Computed values

Within PET-MAD-S 1.6 (machine-learned potential), TiNbZn2 (space group No. 123) (-1% uniaxial strain along [100]) is found to have a lowest zone-center optical phonon frequency (negative if imaginary) of 162.1 cm⁻¹.
Ir2SbAsSe2 (space group P21) was studied in WC (remark: doubtful: it includes the strain energy of another functional's geometry), where its IrSbSe–IrAsSe mixing energy (P213 endmembers as reference) equals 30.70 meV per atom.
Within HSE06, α-WP2 (remark: doubtful: it includes the strain energy of another functional's geometry) is found to have a ΔEf of -0.42 eV/atom.
Within HSE06, zircon LuVO4 (remark: without LO-TO splitting) is found to have a highest-frequency Γ mode without LO–TO splitting of 946 cm⁻¹. In the lab, it shows a highest zone-centre phonon of 900 cm⁻¹ (single crystal, polarized micro-Raman spectroscopy).
Within HSE06, Zr4PdAu (space group I422) is found to have a mean atomic volume of 20.5 Å³ per atom.
Within r2SCAN, TaNbMo8 (space group Cmmm) (+2% biaxial strain in the (001) plane) is found to have a lowest zone-center optical phonon frequency (negative if imaginary) of 102.3 cm⁻¹.
Ti2ZrMo2 (space group No. 166) was studied in LDA, where its density of states within about 0.2 eV of the Fermi energy equals 1.303 states/eV per atom.
Within PBEsol, ScNbO4 (space group No. 15) (remark: without LO-TO splitting) is found to have a highest-frequency Γ mode without LO–TO splitting of 794 cm⁻¹.
Within HSE06, ordered NbAs0.125P0.875 (space group No. 35) (+1.6% biaxial strain in the (010) plane) is found to have a computed band-gap energy of 0.00 eV.
Within revTPSS, SrPt2As2 (space group No. 139) (remark: doubtful: it includes the strain energy of another functional's geometry) is found to have a ΔEf of -0.68 eV/atom.
Within PBEsol, KBrCl2 (space group No. 166) is found to have a ΔEf of -1.14 eV/atom.
Mg2PdIn (space group P4/mmm) was studied in PBEsol, where its polycrystalline shear wave velocity equals 1.993 km s⁻¹ and its Debye characteristic temperature from elastic data equals 253.4 K.
FeCo5 (space group No. 189) was studied in PBEsol, where its lowest zone-center optical phonon frequency (negative if imaginary) equals 129.1 cm⁻¹.
Ba2SnO4 (space group No. 70) was studied in r2SCAN, where its D_calc equals 5.374 g/cc, its mean nearest-neighbour distance equals 2.161 Å, its unit-cell edge length a equals 7.127 Å, its b lattice parameter equals 11.36 Å, its lattice constant c equals 13.96 Å and its mean distance between the tin site and the 4 closest atoms equals 1.967 Å. Experimentally, Ba2SnO4 (I4/mmm) has a density of 6.4 g/cm³ (nanostructure, experimental, nanocrystalline powder, hydrostatic in toluene).
ordered AuSeBr0.75Cl0.25 (space group No. 1) was studied in HSE06+D3(BJ), where its computed band-gap energy equals 1.04 eV.
Within optB88-vdW, RbCsMgCl4 (space group No. 107) is found to have an electron effective mass of 0.40 m_0.